At the r2SCANh level, Y$_2$FeCrO$_6$ (P2$_1$/c, #14) shows a ΔE$_f$ of -3.1 eV/atom. At the derived from a search for surface states (r2SCAN) level, ScGaO$_3$ (C2/m, #12) shows a surface-to-bulk band gap ratio (semilocal DFT) of 100 %. According to r2SCAN meta-GGA, NaTa$_3$O$_8$ (Ibam, #72) has a Fröhlich polaron coupling constant α$_e$ of conduction-band electrons of 2.68, an E$_b$ of the large electron polaron of 200.3 meV, an electron large-polaron effective mass of 2.221 mₑ, a Fröhlich polaron coupling constant α$_h$ of valence-band holes of 3.20, a large hole polaron binding energy of 244.3 meV and a high-frequency relative permittivity used in polaron modelling of 5.18. According to r2SCAN meta-GGA, the Pt$_5$HgP (112) surface (P4/mmm, #123) has a γ$_{surf}$ of 1.3 J m⁻². At the r2SCAN meta-GGA level, SrCa2Zn (P4mm) shows a bulk elastic modulus of 21 GPa. At the HSE06 hybrid DFT level, PtGeTe (P2$_1$3, #198) shows a calculated direct gap E$_g$^dir of 0.87 eV. According to HSE06 hybrid DFT, the $\mathrm{V_{O}}^{0}$ defect in scheelite-type ZrGeO$_4$ (μ_O at the O-rich limit) has an E$_f$ of 4.2 eV. According to the study of a defect (r2SCAN+rVV10, against HSE06's band edges), interstitial H in PrPO4 (P21/c) has an energy of formation of the defect with the Fermi energy at the gap centre, in the growth limit that favours it of 1.84 eV. According to r2SCAN meta-GGA, the $\mathrm{Na_{i}}$ defect in Sr$_2$RhO$_3$ (Immm, #71) has a relaxation volume Ω$_{rel}$ of an interstitial sodium atom of 12.7 Å3 and a change in the cell's net magnetic moment due to a single sodium interstitial of 0.70 μ_B. At the r2SCAN meta-GGA level, Cu$_3$AsSe$_3$S (Cm, #8) shows a lowest E$_f$ (antisite pair) of 1.06 eV. At the r2SCAN meta-GGA level, Dy$_3$Au$_3$P$_4$ (I-43d, #220) (remark: 4f moments left out) shows a net magnetization of 0.0 μB/atom. At the HSE06 hybrid DFT level, hexagonal BiPO4 (P3121) shows a calculated VBM–CBM gap of 5.8 eV. Experimentally, BiPO4 (P21/c) has a band gap of 4.49 eV (powder, diffuse reflectance). At the r2SCAN meta-GGA level, Hf$_4$C$_3$ (R-3m, #166) shows a ρ of 12.52 g/cm³, a signed distance to the hull of all other phases (positive above) of 37 meV/atom, a cohesive energy of 7.90 eV/atom and a Fermi-level density of states of 0.37 per eV per atom. According to HSE06 hybrid DFT, Sb2O2(SO4) (C2/c) has an average volume per atom of 15 Å3/atom. According to r2SCAN+rVV10, NpSe$_3$ (P2$_1$/m, #11) has a ΔE$_f$ of -1.2 eV/atom. At the r2SCANh level, Ba$_7$MgNb$_{16}$O$_{48}$ (Fmm2, #42) shows a ΔE$_f$ of -3.1 eV/atom.